Task: estimate the rMS-RPBEl result for Au3Ge (Pmmn).
Answer: calculated band gap 0.00 eV

When UFeGa5 (P4/mmm) is measured, the band gap is 0 eV (a metal, no gap).
Task: estimate the GGA-PBEsol result for the U-Fe-Ga compound UFeGa₅ (P4/mmm, tetragonal).
Answer: calculated band gap 0.00 eV

Task: estimate the HSE06+D3(BJ) result for NbW₂S₃Te₂Se (Cm, monoclinic).
Answer: calculated band gap 0.00 eV

Task: estimate the OFR2 result for NaMg₄PAs₂ (P4/mmm, tetragonal).
Answer: calculated band gap 0.85 eV

Q: What does SCAN give for TaNbVN3 (P3m1) (+1.5% biaxial strain in the (0001) plane, other dimensions held)?
A: The calculated band gap is 0.00 eV.

Task: estimate the r2SCANh result for Mg3ZnIn2P2N8 (P1) (on the lattice of Mg3ZnGa2P2N8).
Answer: calculated band gap 3.55 eV

Task: estimate the HSE06 result for MnNiSeS (Pmm2, orthorhombic).
Answer: calculated band gap 0.00 eV

Q: What does HSE06 give for SbGaO₃ (Pnma, orthorhombic)?
A: The calculated band gap is 3.21 eV.

Task: estimate the M06-SX result for KAg3HfTe4 (P-43m).
Answer: calculated band gap 2.31 eV

Task: estimate the r2SCAN+rVV10 result for HfVS3Te (P3m1).
Answer: calculated band gap 0.00 eV

As measured, GaAlO3 (alloy, R-3c) has a band gap of 6.45 eV (film, XPS energy-loss onset).
Q: What does SCAN0 give for GaAlO3 (P2/m)?
A: The calculated band gap is 5.20 eV.

Task: estimate the HSE06 result for RhFe7 (Fm-3m).
Answer: calculated band gap 0.00 eV

Task: estimate the HSE06 result for the cadmium beryllium zinc sulfide CdBeZn₂S₄ (I4̄2m, tetragonal).
Answer: calculated band gap 3.50 eV

Q: What does HSE06 give for the tantalum titanium carbide Ta₃TiC₄ (Pm3̄m, cubic)?
A: The calculated band gap is 0.00 eV.

Q: What does PBEsol+D3(BJ) give for PICl₆ (P4̄2₁m, tetragonal) (at 4 GPa)?
A: The calculated band gap is 2.36 eV.

Q: What does HSE06 give for TlAgMnSnCl₆ (R3, rhombohedral)?
A: The calculated band gap is 3.47 eV.

Task: estimate the HSE06 result for Hf₄Mn₂Ir₄NiPtAl₄ (I4̄2m, tetragonal).
Answer: calculated band gap 0.00 eV

Task: estimate the LDA result for C₆H₈N₁₀O₁₀ (P1̄, triclinic) (at 1.5 GPa).
Answer: calculated band gap 2.38 eV

Q: What does HSE06 give for the calcium chromium chloride CaCrCl₆ (R3̄, rhombohedral) (remark: doubtful)?
A: The calculated band gap is 0.98 eV.

Task: estimate the PBEsol+DMFT result for Co4PtRh3 (R3m) (at 10 GPa).
Answer: calculated band gap 0.00 eV

Q: What does r²SCAN give for the Co-Ni-Pt compound Co₅Ni₃Pt₂ (Amm2, orthorhombic) (applied [010]–[001] shear of +6.75%)?
A: The calculated band gap is 0.00 eV.

Task: estimate the HSE06 result for the Pt-Pd-Mn compound Pt₂PdMn₃ (P3m1, trigonal) (spin polarization neglected).
Answer: calculated band gap 0.00 eV

Task: estimate the SCAN result for Heusler VFe₂Al ((001)-plane biaxial strain: -0.5%).
Answer: calculated band gap 0.27 eV

Task: estimate the rev-vdW-DF2 result for Ti5Pb3 (P63/mcm).
Answer: calculated band gap 0.00 eV

Task: estimate the r2SCAN+D4 result for Cd₃SbCl₃ (Pm, monoclinic).
Answer: calculated band gap 1.00 eV

Task: estimate the GLLB-SC result for PbZn₃SSe₃ (P3m1, trigonal).
Answer: calculated band gap 1.83 eV

Task: estimate the HSE06 result for AgPbSeF (P4/nmm, tetragonal).
Answer: calculated band gap 1.97 eV

Q: What does BEEF-vdW give for ordered La₂AgIn₀.₅Ga₀.₅ (R3̄m, rhombohedral)?
A: The calculated band gap is 0.00 eV.

Q: What does SOGGA give for the zirconium nickel gallium nitride Zr₄NiGaN₂ (P6̄m2, hexagonal) ((0001)-plane biaxial strain: +1.5%)?
A: The calculated band gap is 0.00 eV.

Task: estimate the HSE06 result for HHgOF (Pmn21) (on the lattice of HCdOF).
Answer: calculated band gap 1.73 eV

Q: What does GGA-PBEsol give for Ba₃OS₂ (P3̄m1, trigonal) (P3̄m1 site ordering, fraction of unlike pairs = 33%)?
A: The calculated band gap is 1.95 eV.

Task: estimate the HSE06+D3 result for C₂₀H₁₄S₂ (P2₁/c, monoclinic) (at 3 GPa).
Answer: calculated band gap 1.48 eV